Calculated properties

* InLiNiZr in #93: optB86b-vdW DOS near EF (about ±0.4 eV) 0.688 states/eV per atom
* Sr3GeS in Pm-3m: CAM-B3LYP volume 35.0 A^3/atom
* AsC2MgTa4 in #187: DFT-HSE06 second-order elastic constant C33 271.5 GPa, second-order elastic constant C44 127.4 GPa, ν_VRH 0.207, longitudinal wave velocity of the polycrystalline aggregate 5.195 km/s, polycrystalline transverse sound velocity 3.158 km/s, Debye temperature from elastic wave velocities 422.0 K
* GeNi2SiSr in #107: MACE-MPA-0 (machine-learned potential) minimum optical phonon frequency ω_min at the Γ point (imaginary modes negative) 79.02 cm⁻¹
* SeSn in #221: PET-MAD-S 1.6 (machine-learned potential) volume 24.6 A^3/atom; vs lab value: SeSn (Fm-3m): volume = 27.27 Å³/atom (diffraction)
* CuF4Pt in #12, constrained to the PtAgF4 lattice: DFT-PBEsol mean nearest-neighbour (NN) spacing 1.965 Å, Cu-site bond length averaged over the 6 nearest neighbours 2.220 Å
* NiTa3W2 in #123, [001], [100] shear strain component = +6.75%: EAM (force field) strain-induced change in total energy 24.34 meV atom⁻¹, σ_shear 7.121 GPa
* NbO6ScSr2 in #225: DFT-PBEsol (remark: without LO-TO splitting) highest optical phonon frequency at Γ 853 cm⁻¹
* MnFe6Ge6 in P6/mmm: PET-OMat-S (machine-learned potential) E_f -0.10 eV per atom
* Mn3S4Sc in #166: DFT-PBEsol length of lattice vector a 7.159 Å, lattice parameter c 8.817 Å, ρ 4.303 g/cm³, mean nearest-neighbour (NN) spacing 2.536 Å
* TiMoReS6 in P3m1, on the lattice of TiMoReSe6: r2SCAN+rVV10 mean nearest-neighbour (NN) spacing 2.447 Å, S-site bond length averaged over the 3 nearest neighbours 2.448 Å
* Cl6CsTc in #166: DFT-r2SCAN DOS near EF (about ±0.2 eV) 1.282 states/eV per atom
* InMgNiPt in #216, under uniaxial strain of -1% in the [111] direction: DFT-PBEsol DOS near EF (about ±0.2 eV) 0.507 states/eV per atom, average Fermi velocity 6.704 10⁵ m/s, strain-induced change in total energy 1.040 meV atom⁻¹, uniaxial normal stress (compression negative) -2.060 GPa
* Cs2InF5 in P4/mmm: GAM VRH shear modulus G 9.30 GPa, Young's modulus (Voigt–Reuss–Hill average) 23.93 GPa, second-order elastic constant C11 29.54 GPa, second-order elastic constant C12 3.74 GPa, second-order elastic constant C13 11.35 GPa
* BMgN3Sr2 in #123: BEEF-vdW volume 16.4 A^3/atom
* Co6Fe3Ni2Pd4 in #8, Cm configuration, 33% heteroatomic pairs: DFT-PBEsol magnetic moment per atom 1.38 μ_B/atom